Measurements on unstrained ScVO4 (I41/amd) find a volume of 11.72 Å³/atom (diffraction). Calculations on zircon-type ScVO₄ (space group I4₁/amd, tetragonal) (biaxially strained by +1.5% in the (110) plane) with GGA-PBEsol yield a volume of 11.8 Å³/atom.
With GGA-PBEsol, we obtain for Sn1 W3 (space group Pm3̄n, cubic) a volume of 16.5 Å³/atom.
With r²SCAN, we obtain for Ca4MgTe4S (space group Immm) a volume of 29.6 Å³/atom.
When Ni2 Si2 U1 (I4/mmm) is measured, the volume is 15.01 Å³/atom (diffraction). Calculations on Ni2 Si2 U1 (space group P4/nmm, tetragonal) with GGA-PBEsol yield a volume of 14.3 Å³/atom.
With PET-OMat-S+D3(BJ) (machine-learned potential), we obtain for Nb1 O10 Ta3 (space group Cm, monoclinic) (biaxially strained by +0.8% in the (001) plane) a volume of 14.2 Å³/atom.
Calculations on B1 Be2 H1 O3 (space group R3̄c, rhombohedral) (biaxially strained by +3% in the (0001) plane) with r2SCAN+rVV10 yield a volume of 9.8 Å³/atom.
With GGA-PBEsol, we obtain for Mo1 Ta5 W4 (space group P4/mmm, tetragonal) (uniaxial strain ∥ [110]: +1.5%) a volume of 16.5 Å³/atom.
Calculations on Ag1 Au1 S4 Si1 Zn1 (space group I4̄, tetragonal) with WC yield a volume of 20.2 Å³/atom.
Calculations on Al1 Ni3 U2 (space group P6₃/mmc, hexagonal) (uniaxial strain ∥ [112̄0]: +0.8%) with SevenNet-0 (machine-learned potential) yield a volume of 15.1 Å³/atom.
With GGA-PBEsol, we obtain for In6NSb2PAs2 (space group Cm) (+1.2% biaxial strain in the (001) plane) a volume of 27.3 Å³/atom.
Calculations on Al4 As5 In2 P1 (space group P3m1, trigonal) with PET-MAD-S 1.6 (machine-learned potential) yield a volume of 24.3 Å³/atom.
Calculations on B2 Ge1 Hf4 Zn1 (space group P6̄m2, hexagonal) with r2SCAN+SOC yield a volume of 17.1 Å³/atom.
In the lab, unstrained Cu2HgGeS4 (I-42m) shows a volume of 19.84 Å³/atom (diffraction). With MACE-MPA-0+D3(BJ) (machine-learned potential), we obtain for stannite Cu₂HgGeS₄ (biaxially strained by -2% in the (110) plane) a volume of 19.3 Å³/atom.
With GGA-PBEsol, we obtain for Co2Rh2NiAg (space group Amm2) a volume of 12.6 Å³/atom.
With AM05, we obtain for Ca2 In1 Ir4 Si3 (space group P4̄m2, tetragonal) a volume of 17.5 Å³/atom.
With HSE06+D3, we obtain for AlGa3Te3Se (space group Cm) (-1% biaxial strain in the (001) plane) a volume of 29.1 Å³/atom.
Calculations on C5 Nb2 Ta3 (space group Immm, orthorhombic) with GGA-PBEsol yield a volume of 11.0 Å³/atom.
Calculations on C4 Mo1 Si1 Ti2 (space group C2/m, monoclinic) with HSE yield a volume of 9.6 Å³/atom.
Calculations on Br6 Cs1 I1 (space group P1̄, triclinic) (initialized in the P1̄ phase) with SevenNet-0+D3(BJ) (machine-learned potential) yield a volume of 38.2 Å³/atom.
With PET-MAD-S 1.6 (machine-learned potential), we obtain for Ru2 Ta1 (space group P6₄22, hexagonal) a volume of 15.4 Å³/atom.
Calculations on O5 Pd1 S2 (space group C2/c, monoclinic) with rev-vdW-DF2 yield a volume of 14.5 Å³/atom.
With HSE, we obtain for B1 Fe3 (space group Pnma, orthorhombic) (uniaxial strain ∥ [001]: +1%) (remark: doubtful) a volume of 10.4 Å³/atom.
Calculations on Co2 Li1 Si1 (space group Fm3̄m, cubic) with GGA-PBEsol yield a volume of 9.9 Å³/atom.
With GGA-PBEsol, we obtain for Hf1 Mg1 O6 Pb2 (space group F4̄3m, cubic) a volume of 14.2 Å³/atom.
With MACE-MPA-0 (machine-learned potential), we obtain for Au5 Ge1 (space group R32, rhombohedral) a volume of 18.2 Å³/atom.
Experimentally, unstrained Sr2TiO4 (I4/mmm) has a volume of 13.58 Å³/atom (diffraction). Calculations on Ruddlesden-Popper Sr₂TiO₄ (uniaxial strain ∥ [110]: +4.5%) with GGA-PBEsol yield a volume of 13.8 Å³/atom.
With GGA-PBEsol, we obtain for V8 Zn1 (space group I4/mmm, tetragonal) a volume of 13.0 Å³/atom.
In the lab, C8H32B6CrO2 (P21/c) shows a volume of 8.84 Å³/atom (193 K, diffraction). Calculations on C₈H₃₂B₆CrO₂ (space group P2₁/c, monoclinic) with rVV10 (remark: not the ground state; doubtful: the run may have ended in a false, metastable or unconverged electronic or spin state) yield a volume of 7.9 Å³/atom.
Experimentally, unstrained C4H16B5NO11 (P1) has a volume of 9.50 Å³/atom (120 K, diffraction). Calculations on C₄H₁₆B₅NO₁₁ (space group P1, triclinic) (biaxially strained by -1.5% in the (001) plane) with r2SCAN+D3(BJ) yield a volume of 9.0 Å³/atom.
With rev-vdW-DF2, we obtain for Pt1 S8 Ti3 (space group R3̄m, rhombohedral) (biaxially strained by +4.5% in the (0001) plane) a volume of 20.6 Å³/atom.
With MACE-MPA-0 (machine-learned potential), we obtain for Mg4 S7 Se1 Zn4 (space group P3m1, trigonal) (biaxially strained by -3% in the (101̄0) plane) a volume of 21.5 Å³/atom.
Calculations on Al1 Co1 Ru1 (space group I4mm, tetragonal) with revTPSS yield a volume of 12.4 Å³/atom.